First-principles data

* TiWO₄ (space group I4̄m2), (001) in-plane biaxial strain of -2.25%, no out-of-plane cell relaxation: PET-MAD-S 1.6 (machine-learned potential) strain-induced change in total energy 25.55 meV/atom, mean in-plane stress (negative in compression) -17.80 GPa
* Se₅S (space group P1), uniaxial strain ε = +2% along [001]: GW (G0W0@PBE) calculated lowest direct bandgap 1.992 eV
* In₃GaSe₄ (space group P3m1), under biaxial strain of +1% in the (0001) plane: PBE+D3(BJ) out-of-plane strain normal to (0001) -0.626 %
* CoAlNi (space group P3m1): GGA-PBEsol (remark: doubtful) mean density of states in a window of roughly ±0.2 eV centred on EF 1.087 states/eV per atom
* LaRu₃Pb₂ (space group P6/mmm), pressure: 3 GPa: GGA-PBEsol volume per atom 20.1 A^3/atom
* MnRhAg₂ (space group Fm3̄m), pressure: 3 GPa: LDA mean density of states in a window of roughly ±0.2 eV centred on EF 0.463 states/eV per atom, mean magnitude of the group velocity on the Fermi surface 4.321 10⁵ m/s, electron spin polarization in an energy window around EF -30.32 %, max. atomic spin moment ms 3.830 μ_B
* HfSn₃Se₈ (space group Pmmm): SevenNet-l3i5 (machine-learned potential) (remark: doubtful: it relaxed to a cell whose proportions differ from the given one's by over 8%) bulk modulus 46 GPa
* V2H (space group I41/amd), -1% biaxial strain in the (100) plane: GGA-PBE mean density of states in a window of roughly ±0.4 eV centred on EF 0.697 states/eV per atom, strain-induced change in total energy 2.383 meV/atom, mean in-plane stress (negative in compression) -3.656 GPa
* GeSi2N4 (space group Pm), -1% uniaxial strain along [010]: GFN1-xTB (tight binding) volume per atom 11.7 A^3/atom
* Ti₄CrC₅ (space group C2/m): GGA-PBE net magnetic moment μ 0.00 μB per atom
* InGa4PSb4 (space group R3m): PET-OMat-S (machine-learned potential) second-order elastic constant C44 23.47 GPa, ν (Hill average) 0.264, HV (empirical estimate) 3.794 GPa, aggregate compressional wave velocity VP 3.901 km s⁻¹, transverse sound velocity vt of the polycrystalline aggregate 2.211 km s⁻¹, elastic Debye temperature θD 237.0 K
* Zn2NCl (space group R3m): PET-OMat-S+D3(BJ) (machine-learned potential) volume per atom 16.6 A^3/atom
* monoclinic hafnium oxide (space group P2₁/c), under biaxial strain of -1.5% in the (010) plane: GGA-PBE volume per atom 11.6 A^3/atom; vs measured: unstrained HfO2 (P21/c): volume = 11.53 Å³/atom (diffraction)
* LaBiAl2O6 (space group I-42m): GGA-PBEsol (remark: doubtful: it includes the strain energy of another functional's geometry) formation enthalpy -2.82 eV per atom
* K4NaCl5 (space group C2/m): vdW-DF-cx directionally averaged hole effective mass (harmonic mean) 1.775 m₀
* WMoS4, sheet, +2% uniaxial strain in its plane, at right angles to a shortest lattice vector: GGA-PBEsol EA 4.17 eV